HfReSi (P-62m): theory against experiment

Lattice constant c. Calculations give 3.38 Å with r²SCAN. Experiment gives 3.389 Å (X-ray powder diffraction).

Lattice constant a. Calculations give 6.932 Å with r²SCAN. Experiment gives 6.924 Å (X-ray powder diffraction).